Calculated properties

[HSEsol] GeC, freestanding sheet, uniaxial Δa/a_0 = +0.8%, with a the shortest lattice vector: computed bandgap = 2.83 eV
[HSE06@PBE] ideal beta-cristobalite GeO2 (Fd-3m), -2% biaxial strain in the (110) plane: computed bandgap = 4.52 eV [observed: unstrained GeO2 (rutile, P42/mnm): band gap = 4.68 eV (10 K, optical absorption)]
[PBE] Rb2WCl6 (Fm-3m), at 1 GPa: computed bandgap = 0.00 eV
[r2SCAN0] GeSiO4 (Cmmm), +3% uniaxial strain along [010]: computed bandgap = 6.11 eV
[GFN1-xTB (tight binding)] WSSe (P3̄m1), (0001) plane strained biaxially by +2.4%: computed bandgap = 1.26 eV [observed: WSSe (P3m1): optical gap = 1.9 eV (film, 1 layer, 0 K, photoluminescence)]
[HSE06@PBE] Zn₂CdO₃ (Cmc2₁), (001) plane strained biaxially by +3%: computed bandgap = 1.84 eV
[r²SCAN] LiAg₃Pd₂H₄ (Amm2), -1% strain applied along the [100] axis: computed bandgap = 0.00 eV
[HSE06@PBE] 3R-MoS2 (R3m), +0.75% shear strain between [0001] and [11-20]: computed bandgap = 1.24 eV